ScAl2CNO (R-3m) by r²SCAN -> calculated band gap 0.43 eV
Cu₃CS₄ (#121), -0.5% axial strain in the [001] direction by GGA-PBEsol (remark: doubtful: the average over energy may be far from the value at the Fermi level itself, and can even change the other way) -> density of states within about 0.2 eV of the Fermi level 0.615 states/eV per atom
FeNaO₃ (#148) by HSE06 (remark: doubtful) -> hole mass (harmonic mean over directions) 1.824 m_e
NbIr2 (Fd-3m) by GGA-PBEsol -> formation energy -0.22 eV/atom
Au₆Si (#123) by HSE06 (remark: doubtful) -> density of states within about 0.2 eV of the Fermi level 0.262 states/eV per atom
Al4ZrGeS10 (Amm2), +0.5% biaxial strain in the (100) plane by r²SCAN -> volume 20.8 Å³/atom
WC-type NbN (#187) by HSE06 -> density of states within about 0.2 eV of the Fermi level 0.027 states/eV per atom
6H-SiC by HSE06 -> elastic constant C33 579.1 GPa, elastic constant C44 173.5 GPa, Poisson's ratio (Hill average) 0.165, Vickers hardness (empirical estimate) 30.40 GPa, longitudinal speed of sound in a polycrystal 12.44 km/s, transverse speed of sound in a polycrystal 7.884 km/s [measured: C33 = 553 GPa (6-layer polytype, single crystal, 300 K), C44 = 161 GPa (6H, single crystal), Poisson's ratio = 0.169 (6H, 298 K, isotropic aggregate average from single-crystal elastic constants), Knoop hardness = 2480 kgf/mm² (6H), longitudinal speed of sound = 13260 m/s (6H, 300 K); SiC (phase not stated): transverse speed of sound = 7750 m/s, or 7.75 km/s (ceramic, ultrasonic pulse-echo)]
MoSr₃Se₆ (#14) by r²SCAN -> density 4.863 g/cm³, mean distance to the nearest neighbour 2.692 Å, lattice constant a 7.035 Å, lattice constant b 7.732 Å, lattice constant c 12.27 Å, β of the conventional cell 121.6 °
CuAgRh₄ (#38), at the lattice parameters of Co₄AgCu by r²SCAN -> density of states within about 0.2 eV of the Fermi level 1.360 states/eV per atom, shear modulus (Hill average) 111.1 GPa, Young's modulus (Hill average) 307.2 GPa, Poisson's ratio (Hill average) 0.383, longitudinal speed of sound in a polycrystal 6.624 km/s, transverse speed of sound in a polycrystal 2.886 km/s
CaSeF (#12) by AM05 -> volume 21.1 Å³/atom
In7GaAs4Bi4 (Pm), +1% uniaxial strain along [010], other dimensions held by GGA-PBEsol -> energy relative to the unstrained cell 0.622 meV/atom, uniaxial stress, positive in tension 0.642 GPa
ordered Ba₁.₅Sr₀.₅MgSi₂O₇ (#8), +3% axial strain in the [010] direction by B1WC -> calculated band gap 5.90 eV
Sn₂AuCo (#164) by r²SCAN -> volume 19.3 Å³/atom
HgSrGeSe₄ (#40), under 2 GPa by GGA-PBEsol -> hole mass (harmonic mean over directions) 0.501 m_e
Pd8Ni3Pt (P1), -1.6% uniaxial strain along [100] by EAM (force field) -> energy relative to the unstrained cell 1.527 meV/atom, uniaxial stress, positive in tension -2.112 GPa